First-principles data

With PBE+D3(BJ), we obtain for HfMoS4 (space group P-6m2) a cell volume per atom of 19 Å³ per atom.
Calculations on Fe2Ag3Cu2Ga (space group Pmmm) with GGA-PBE yield a cell volume per atom of 15 Å³ per atom.
With PBEsol+D3(BJ), we obtain for LaB6 (space group Pm-3m) a cell volume per atom of 10 Å³ per atom. Experimentally, LaB6 (Pm-3m) has a volume of 10.26 Å³/atom (diffraction).
With r2SCAN meta-GGA, we obtain for In3Al2As3Sb2 (space group R3m) a cell volume per atom of 29 Å³ per atom.
With rigid-ion Morse (force field), we obtain for Sr2TiSnO6 (space group I4/m) (+3% uniaxial strain along [110]) (remark: doubtful) a cell volume per atom of 13 Å³ per atom.
Calculations on NiO (space group R-3m) with SevenNet-l3i5 (machine-learned potential) yield a cell volume per atom of 9 Å³ per atom. Experiment gives NiO (Fm-3m) a volume of 9.11 Å³/atom (diffraction).
With MS2, we obtain for AuAg2Sn3 (space group Fmm2) a cell volume per atom of 21 Å³ per atom.
Calculations on low cristobalite (SiO2) with DFT-LDA yield a cell volume per atom of 14 Å³ per atom. Measurements on it find a volume of 14.27 Å³/atom (296 K, diffraction).
Calculations on TiW6 (space group Fmmm) (+2.4% biaxial strain in the (001) plane) with EAM (force field) yield a cell volume per atom of 17 Å³ per atom.
With DFT-LDA, we obtain for MnGe4Se2Te3 (space group I4mm) a cell volume per atom of 23 Å³ per atom.
With optB88-vdW, we obtain for 1T-HfSe2 (space group P-3m1) a cell volume per atom of 26 Å³ per atom.
Calculations on NbP (space group I41md) (-2% biaxial strain in the (001) plane) with GGA-PBEsol yield a cell volume per atom of 15 Å³ per atom.